First-principles data

PBEsol gives Li$_2$MoO$_6$Zr in No. 146 a lattice constant a of 5.239 angstrom, a lattice constant c of 14.06 angstrom, a crystal density of 4.428 g/cm3 and a mean nearest-neighbour (NN) spacing of 1.940 angstrom.
PBEsol gives FeNiPd in No. 44 (under uniaxial strain of -1% in the [010] direction) a lattice constant a of 2.637 angstrom, a lattice constant b of 3.466 angstrom, a lattice constant c of 8.021 angstrom, a crystal density of 10.01 g/cm3, a mean nearest-neighbour (NN) spacing of 2.520 angstrom and a minimum first-shell distance around Fe of 2.483 angstrom.
rev-vdW-DF2 gives PdSe$_4$Zr in No. 10 (under uniaxial strain of -2.4% in the [001] direction) a lattice constant a of 5.965 angstrom, a lattice constant b of 3.776 angstrom, a lattice constant c of 5.970 angstrom, a crystal density of 6.351 g/cm3, a mean nearest-neighbour (NN) spacing of 2.599 angstrom and a minimum first-shell distance around Se of 2.561 angstrom.
PBEsol gives Ca₂FeMoO₆ double perovskite ((010) biaxial strain, ε = -1.5%) (remark: doubtful) a lattice constant a of 5.214 angstrom, a lattice constant b of 5.456 angstrom, a lattice constant c of 9.040 angstrom, a crystal density of 5.168 g/cm3, a mean nearest-neighbour (NN) spacing of 1.988 angstrom and a minimum first-shell distance around O of 1.880 angstrom. When Ca2FeMoO6 (P21/c) is measured, b = 5.522 Å (295 K, powder diffraction, on the paper's own axes).
PBEsol predicts that KLaZr2O6 in I-42m has a lattice constant a of 5.711 angstrom, a lattice constant c of 8.391 angstrom, a crystal density of 5.540 g/cm3 and a mean nearest-neighbour (NN) spacing of 2.193 angstrom.
PBE+U predicts that MnO$_4$Tl$_6$ in No. 186 has a lattice constant a of 11.19 angstrom and a lattice constant c of 5.794 angstrom.
PBE gives SiO$_2$ (silica) in No. 180 (under uniaxial strain of -2.25% in the [0001] direction) a lattice constant a of 5.153 angstrom, a lattice constant c of 5.460 angstrom, a crystal density of 2.384 g/cm3, a mean nearest-neighbour (NN) spacing of 1.621 angstrom, a minimum first-shell distance around Si of 1.621 angstrom and a maximum distance from Si to its first-shell neighbors of 1.621 angstrom. In experiments on unstrained SiO2 (α-quartz (high-temperature form), P6222), the density is 2.52 g/cm³. In experiments on unstrained SiO2 (β-quartz, P6222), a = 4.999, c = 5.459 Å.
PBE gives ordered Ge$_{0.5}$Sn$_{0.5}$C in No. 160 (under uniaxial strain of +0.8% in the [0001] direction) a lattice constant a of 3.421 angstrom, a lattice constant c of 17.68 angstrom, a crystal density of 5.986 g/cm3, a mean nearest-neighbour (NN) spacing of 1.844 angstrom, a minimum first-shell distance around Ge of 2.101 angstrom and a maximum distance from Ge to its first-shell neighbors of 2.101 angstrom.
r2SCAN predicts that C$_5$Ta$_4$Zr in No. 166 has a lattice constant a of 3.190 angstrom, a lattice constant c of 39.10 angstrom, a crystal density of 12.66 g/cm3, a mean nearest-neighbour (NN) spacing of 2.243 angstrom, a minimum first-shell distance around Ta of 2.231 angstrom and a maximum distance from Ta to its first-shell neighbors of 2.250 angstrom.
PBE gives AuCu2 in P-3m1 a lattice constant a of 2.782 angstrom, a lattice constant c of 6.429 angstrom, a crystal density of 12.49 g/cm3 and a mean nearest-neighbour (NN) spacing of 2.601 angstrom.
PBE gives CdHg$_2$Te$_3$ in No. 5 ((001)-plane biaxial strain: +1.2%) a lattice constant a of 8.031 angstrom, a lattice constant b of 4.924 angstrom, a lattice constant c of 10.45 angstrom, a crystal density of 7.226 g/cm3, a mean nearest-neighbour (NN) spacing of 2.749 angstrom and a minimum first-shell distance around Hg of 2.726 angstrom.
PBEsol gives KPt2S3 in R-3m a lattice constant a of 7.075 angstrom, a lattice constant c of 18.95 angstrom, a crystal density of 6.372 g/cm3 and a mean nearest-neighbour (NN) spacing of 2.487 angstrom. In experiments on it, a = 7.01, c = 19.14 Å (rhombohedral R-3m, hexagonal axes, single crystal, X-ray diffraction). In experiments on KPt2S3 (phase not stated), the density is 6.44 g/cm³ (288 K).
PBE gives delafossite copper indium oxide a lattice constant a of 3.360 angstrom, a lattice constant c of 17.52 angstrom, a crystal density of 6.117 g/cm3, a mean nearest-neighbour (NN) spacing of 1.942 angstrom, a minimum first-shell distance around Cu of 1.852 angstrom and a maximum distance from Cu to its first-shell neighbors of 1.852 angstrom. In experiments on CuInO2 (R-3m), a = 3.292, c = 17.388 Å (delafossite).
PBEsol predicts that ScTlSe2 in R-3m has a lattice constant a of 3.901 angstrom, a lattice constant c of 22.76 angstrom, a crystal density of 6.763 g/cm3, a mean nearest-neighbour (NN) spacing of 2.834 angstrom, a minimum first-shell distance around Tl of 3.212 angstrom and a maximum distance from Tl to its first-shell neighbors of 3.212 angstrom. In the lab, it shows a = 3.937, c = 23.194 Å (powder).
PBE+D3(BJ) gives PtSe$_4$Ta in No. 10 a lattice constant a of 5.740 angstrom, a lattice constant b of 3.628 angstrom, a lattice constant c of 6.253 angstrom, a crystal density of 8.824 g/cm3, a mean nearest-neighbour (NN) spacing of 2.556 angstrom and an angle β between the conventional lattice vectors a and c of 90.49 degrees.
PBE gives La$_3$O$_6$Y in No. 156 a lattice constant a of 3.877 angstrom, a lattice constant c of 12.22 angstrom, a crystal density of 6.281 g/cm3 and a mean nearest-neighbour (NN) spacing of 2.383 angstrom.